At the RPBE level, B2 PdMn [Pm-3m, cubic] shows a formation energy of -0.36 eV/atom. According to MACE-MPA-0 (machine-learned potential), Cs<sub>2</sub>WI<sub>6</sub> [Fm-3m, cubic] has a formation energy of -0.92 eV/atom. At the MACE-MPA-0 (machine-learned potential) level, HfTaCSi [R3m] shows a formation energy of -0.60 eV/atom. At the r²SCAN level, MoTi<sub>4</sub>V<sub>2</sub>N<sub>7</sub> [R3m, rhombohedral] (remark: doubtful: it includes the strain energy of another functional's geometry) shows a formation energy of -1.48 eV/atom. At the GGA-PBEsol level, WAg [Pm-3m, cubic] shows a formation energy of 1.15 eV/atom. According to LAK, Pb2SO5 [C2/m] has a formation energy of -1.71 eV/atom. In experiments on it, the formation enthalpy is -1182 kJ/mol (lanarkite, 298 K). At the DFT-LDA level, Sc<sub>3</sub>Y<sub>2</sub>Al<sub>3</sub>N<sub>8</sub> [Cm, monoclinic] (remark: doubtful: it includes the strain energy of another functional's geometry) shows a formation energy of -1.85 eV/atom. According to r²SCAN, Ru<sub>2</sub>PtNi [P3m1, trigonal] (remark: doubtful: it includes the strain energy of another functional's geometry) has a formation energy of 0.05 eV/atom. According to GGA-PBE, VW<sub>3</sub>Se<sub>6</sub>Te<sub>2</sub> [Pm, monoclinic] (remark: doubtful: it includes the strain energy of another functional's geometry) has a formation energy of -0.41 eV/atom. According to PET-OMat-S (machine-learned potential), MgY<sub>2</sub>NiLi [Cmmm, orthorhombic] has a formation energy of -0.20 eV/atom. According to GGA-PBE, TaNbW2Si8 [Cmm2] (Cmm2 order with 25% unlike pairs) (remark: doubtful: it includes the strain energy of another functional's geometry) has a formation energy of -0.38 eV/atom. At the GGA-PBE level, LuYTi<sub>2</sub>O<sub>6</sub> [P4/mmm, tetragonal] shows a formation energy of -2.87 eV/atom. At the GGA-PBE level, Sn<sub>4</sub>Ge<sub>5</sub>C [R3m, rhombohedral] (remark: doubtful: it includes the strain energy of another functional's geometry) shows a formation energy of 0.42 eV/atom. At the MACE-MPA-0 (machine-learned potential) level, LaAl<sub>2</sub>B [P6<sub>2</sub>22, hexagonal] shows a formation energy of -0.20 eV/atom. According to GGA-PBE, HfTa<sub>2</sub>VSi<sub>4</sub> [Pmm2, orthorhombic] has a formation energy of -0.30 eV/atom. At the GGA-PBEsol level, La<sub>2</sub>Al<sub>3</sub>Pb [Pmm2, orthorhombic] shows a formation energy of -0.45 eV/atom. According to GGA-PBEsol, Sn<sub>2</sub>SiGeO<sub>8</sub> [Imm2, orthorhombic] has a formation energy of -1.95 eV/atom. According to DFT-LDA, Cd<sub>5</sub>ZnS<sub>5</sub>Se [P3m1, trigonal] (remark: doubtful: it includes the strain energy of another functional's geometry) has a formation energy of -0.67 eV/atom. At the GGA-PBEsol level, ordered CuS<sub>0.5</sub>Te<sub>0.5</sub> [P3m1, trigonal] shows a formation energy of -0.08 eV/atom. At the GGA-PBE level, ordered In<sub>1.5</sub>Al<sub>0.5</sub>O<sub>3</sub> [R3, rhombohedral] shows a formation energy of -1.82 eV/atom. At the r²SCAN+rVV10 level, W2SSe3 [P3m1] (remark: doubtful: it includes the strain energy of another functional's geometry) shows a formation energy of -0.68 eV/atom. According to GGA-PBE, LuCoIn<sub>4</sub> [P2/m, monoclinic] has a formation energy of -0.10 eV/atom. According to vdW-DF2, NbW<sub>3</sub>S<sub>7</sub>Se [Pm, monoclinic] (remark: doubtful: it includes the strain energy of another functional's geometry) has a formation energy of -0.80 eV/atom. At the r²SCAN+rVV10 level, SnPbSe<sub>2</sub> [P4/mmm, tetragonal] (remark: doubtful: it includes the strain energy of another functional's geometry) shows a formation energy of -0.55 eV/atom. At the DFT-LDA level, TlSe [F-43m, cubic] shows a formation energy of -0.08 eV/atom. As measured, TlSe (α, I4/mcm) has a formation enthalpy of -61 kJ/mol (298.15 K, electrochemical cell). At the optB88-vdW level, TiHfGe<sub>2</sub>Si<sub>2</sub> [C2, monoclinic] shows a formation energy of -0.33 eV/atom. According to vdW-DF-cx, Ni3Ti-type HfPd<sub>3</sub> (remark: doubtful: it includes the strain energy of another functional's geometry) has a formation energy of -0.89 eV/atom. As measured, it has a formation enthalpy of -354 kJ/mol (powder, direct synthesis calorimetry). According to PBE+D2, SbBN2 [P3m1] (remark: doubtful: it includes the strain energy of another functional's geometry) has a formation energy of 0.44 eV/atom. At the SevenNet-l3i5 (machine-learned potential) level, WPt [Pmma, orthorhombic] shows a formation energy of -0.27 eV/atom. At the GGA-PBE level, Ir5Sn7 [I4mm] shows a formation energy of -0.25 eV/atom. According to MS2, NaTaSe3 [R3c] (remark: doubtful: it includes the strain energy of another functional's geometry) has a formation energy of -0.72 eV/atom. At the GGA-PBEsol level, Hf2SSe3 [P-3m1] (P-3m1 order with 25% unlike pairs) (remark: doubtful: it includes the strain energy of another functional's geometry) shows a formation energy of -1.46 eV/atom.